First-principles data

r²SCAN+D3(BJ) run on C8H7BrSe2 (space group P-1) finished: volume per atom = 13 A^3/atom
r²SCAN+D3(BJ) run on CH2ClI (space group Pna2_1), -1% equibiaxial strain in (001) finished: maximum first-shell Cl–neighbour separation r_max = 1.770 angstrom
DFT-PBEsol run on Ga2Pu (space group P6/mmm) finished: average Fermi velocity = 1.391 10⁵ m/s, degree of spin polarisation around EF = 69.48 %, maximum local spin moment = 5.007 μB
GAM run on ordered InP0.4Sb0.6 (space group Immm) finished: electronic DOS in a window of about ±0.2 eV centered on the Fermi energy = 0.529 states/eV per atom
PET-OMAD-S (machine-learned potential) run on Ta7Li6 (space group R-3m) finished: heat of formation = 0.4 eV per atom
r²SCAN+SOC run on BiGa2Pd8 (space group C2/m) finished: calculated bandgap = 0.0 eV
PBE0@PBE run on anti-CdCl2-type caesium oxide, +1.5% equibiaxial strain in (0001) finished: calculated lowest direct bandgap = 3.607 eV; vs expt.: unstrained Cs2O (R-3m): smallest direct gap = 2.2 eV (powder, 4.2 K, optical absorption)
vdW-DF2 run on Ni4Hf3Si4 (space group Immm) finished: heat of formation = -0.6 eV per atom